How well do first-principles methods describe lithium niobate-type MgGeO3?

Bulk modulus
- calculated, DFT-r2SCAN: 206 GPa
- lab: 213 GPa (powder, X-ray diffraction in a diamond-anvil cell to 10 GPa)